Computed values

Crystal & Space group & Case & Theory & Calculated band-gap energy [eV] & experimental value \\
\hline
Ir2ZnGa & I4/mmm & - & optB88-vdW & 0.00 & - \\
ordered K$_{0.5}$Na$_{1.5}$S & #115 & - & PBEsol & 2.31 & - \\
KMgZnBO$_{3}$Cl$_{2}$ & #146 & - & HSE06 & 5.96 & - \\
Cd4Hg2Se2TeS3 & C2 & - & DSH+SOC & 1.20 & - \\
Fe2CoGe & C2/m & - & r2SCAN+rVV10 & 0.00 & - \\
Fr$_{2}$KBiH$_{2}$F$_{4}$ & #139 & - & rev-vdW-DF2 & 2.23 & - \\
ordered AgScS$_{1.5}$Se$_{0.5}$ & #5 & - & evGW0@r2SCAN & 3.35 & - \\
YZrSnC & #164 & on the lattice of ScZrSnC & PBEsol & 0.00 & - \\
YTa$_{3}$Al$_{8}$ & #160 & - & HSE06 & 0.00 & - \\
Be3N2 & P63/mmc & - & PBEsol & 3.23 & Be3N2 (Ia-3): band gap 3.8 eV (film, ellipsometry) \\
HfZrNiS$_{4}$ & #8 & +2% biaxial strain in the (001) plane & HSE06 & 0.98 & - \\
SnS$_{2}$ & #227 & - & HISS & 2.40 & SnS2 (P-3m1): band gap 2.2 eV (n-type) \\
WF$_{3}$ & #12 & +1.6% biaxial strain in the (001) plane & optB86b-vdW & 0.55 & - \\
KLaS$_{2}$ & #166 & +3% uniaxial strain along [1-100], other dimensions held & PBEsol+SOC & 2.55 & KLaS2 (R-3m): band gap 3.82 eV (doped, band edge in photoluminescence excitation) \\
WCrN & #129 & - & HSE12s & 0.00 & - \\
Rb$_{3}$WO$_{3}$F$_{3}$ & #146 & +4.5% shear strain between [1-100] and [11-20] & HSE06 & 6.15 & - \\